Calculated properties

crystal; symmetry; system; functional; remark; result; experimental value
ordered InAs0.4P0.4Sb0.2; P1; P1 order with 56% unlike pairs; GFN1-xTB (tight binding); -; V/N 28.4 Å3/atom; -
SrTa2O6; P-31m; +1.2% biaxial strain in the (10-10) plane; r²SCANh; -; calculated band-gap energy 5.80 eV; unstrained SrTa2O6 (phase not stated): band gap 4.4 eV (powder)
C12H12N2Po2; P-1; -; HLE17; -; calculated band-gap energy 1.23 eV; -
BF2; P21/c; at 0.5 GPa; HSE06+D3; -; calculated band-gap energy 6.81 eV; -
Co3Pt4Cu5; P3m1; -1.5% uniaxial strain along [11-20]; HISS; -; total magnetic moment per atom 0.50 μ_B/atom; -
PbSb2O6-type manganese antimonate; -; -; PBEsol; -; largest local magnetic moment (spin contribution) 4.478 μB; MnSb2O6 (P321): ordered moment 4.12 μB (for Mn, 6 K, neutron powder diffraction)
Zr2PdSi2; Immm; +3% uniaxial strain along [010], other dimensions held; r²SCAN; -; "mean distance to the closest neighbouring atom 2.587 angstrom; smallest first-neighbour distance of palladium 2.473 angstrom; maximum first-shell Pd–neighbour separation r_max 2.473 angstrom"; -
Y2Mn3CoSi4; P-4m2; -; SevenNet-l3i5 (machine-learned potential); -; "elastic constant C44 68.38 GPa; Hill-averaged Poisson ratio 0.292; longitudinal wave velocity of the polycrystalline aggregate 6.253 km/s; transverse sound velocity vt of the polycrystalline aggregate 3.389 km/s; Debye temperature (elastic) 451.3 K"; -
La3Cu4Si4; I-43m; -; SevenNet-l3i5 (machine-learned potential); -; "longitudinal wave velocity of the polycrystalline aggregate 4.223 km/s; transverse sound velocity vt of the polycrystalline aggregate 1.972 km/s; Debye temperature (elastic) 247.0 K"; -
Fe2AuNi4; Imm2; -; HSE06; -; calculated band-gap energy 0.00 eV; -
Ba2Ag2Te2Se; C2/m; -; MACE-MPA-0+D3(BJ) (machine-learned potential); -; formation energy -1.06 eV per atom; -
Y2MnZrS6; R3; +1.6% biaxial strain in the (10-10) plane; TM; -; largest local magnetic moment (spin contribution) 4.350 μB; -
orthorhombic barium disilicide; Pnma; +0.75% biaxial strain in the (010) plane; r²SCAN; -; "cell length a 9.109 angstrom; b lattice parameter 6.715 angstrom; unit-cell parameter c 11.68 angstrom; ρ_calc 3.597 g/cc; mean distance to the closest neighbouring atom 2.736 angstrom; smallest first-neighbour distance of silicon 2.386 angstrom"; "BaSi2 (Pnma): a = 8.92, b = 6.75, c = 11.57 Å (diffraction, on the paper's own axes); unstrained BaSi2 (orthorhombic BaSi2 type, Pnma): density 3.54 g/cm³"
Ca2W2N5; C2/m; -; PET-OMAD-S (machine-learned potential); -; "isotropic shear modulus μ (Hill approximation) 53.83 GPa; Young's modulus E in the Hill approximation 142.3 GPa; Hill-averaged Poisson ratio 0.321; longitudinal wave velocity of the polycrystalline aggregate 5.558 km/s; transverse sound velocity vt of the polycrystalline aggregate 2.851 km/s; Debye temperature (elastic) 390.5 K"; -
Sn3SeTe2; C2/c; on the lattice of Pb3SeTe2; HSE06; -; calculated Eg^dir 0.322 eV; -
ordered PbSe0.5S0.5; P-4m2; -; HSE06; -; calculated Eg^dir 1.475 eV; PbSe0.5S0.5 (alloy, Fm-3m): band gap 0.33 eV (300 K)
Zr5TaGe4; P4/m; +2% biaxial strain in the (001) plane; rVV10; -; calculated band-gap energy 0.00 eV; -
Sc6In2CN; P4/mmm; +1.5% shear strain between [110] and [001]; PBEsol; -; "density of electronic states g(E) within roughly 0.2 eV on either side of the Fermi level 0.377 states/eV per atom; strain energy Es 1.076 meV atom⁻¹; shear stress component 1.298 GPa"; -
NaAu3ZrSe2S2; Cmm2; -; LDA; -; formation energy -0.64 eV per atom; -
Hf2Zr2Al3; P6/mmm; +2% biaxial strain in the (0001) plane, other dimensions held; r²SCAN; -; "mean distance to the closest neighbouring atom 2.822 angstrom; smallest first-neighbour distance of aluminum 2.743 angstrom; maximum first-shell Al–neighbour separation r_max 3.138 angstrom"; -
Ba2SrIn2As4; C2/m; +2.4% biaxial strain in the (001) plane; PET-OMat-S (machine-learned potential); -; "strain energy Es 6.655 meV atom⁻¹; average in-plane stress (tensile positive) 1.331 GPa"; -
ordered ScSb2O4Br0.5Cl0.5; I4/mmm; -; r²SCAN; -; Debye temperature (elastic) 401.0 K; -
chalcopyrite copper indium telluride; -; -1% biaxial strain in the (001) plane; r²SCAN; -; V/N 30.1 Å3/atom; unstrained CuInTe2 (I-42d): volume 29.33 Å³/atom (diffraction)
ordered Cu2ZnSi0.5Ge0.5S2Te2; Amm2; -; r²SCAN; -; V/N 22.3 Å3/atom; -
MnFe14Si; Cmmm; +1.5% uniaxial strain along [100]; r²SCAN; -; total magnetic moment per atom 2.26 μ_B/atom; -
BaSc2Te4O12; P-1; -2.4% uniaxial strain along [100]; r²SCAN; -; calculated band-gap energy 3.87 eV; -
SrMg2Co4Si4; I-42m; at 5 GPa; TM; -; density of electronic states g(E) within roughly 0.4 eV on either side of the Fermi level 0.506 states/eV per atom; -
Ti5CrMn6; Immm; +3% uniaxial strain along [010]; r²SCAN; -; "maximum first-shell Ti–neighbour separation r_max 3.023 angstrom; average transverse strain -0.704 %"; -
Sr2FeCuP2; P-6m2; -; MS0; "not the ground state; doubtful: the cell isn't fully relaxed"; total magnetic moment per atom 0.54 μ_B/atom; -
Ca2LaInS4; Imma; Imma order with 46% unlike pairs; PBEsol; -; calculated band-gap energy 0.00 eV; -
NpCuPO; P4/nmm; +0.8% uniaxial strain along [001]; PET-OMat-S (machine-learned potential); -; V/N 14.6 Å3/atom; unstrained NpCuPO (P4/nmm): volume 14.57 Å³/atom (100 K, diffraction)
Ba3Au2P4; C2/m; -; HSE06; -; calculated band-gap energy 0.00 eV; -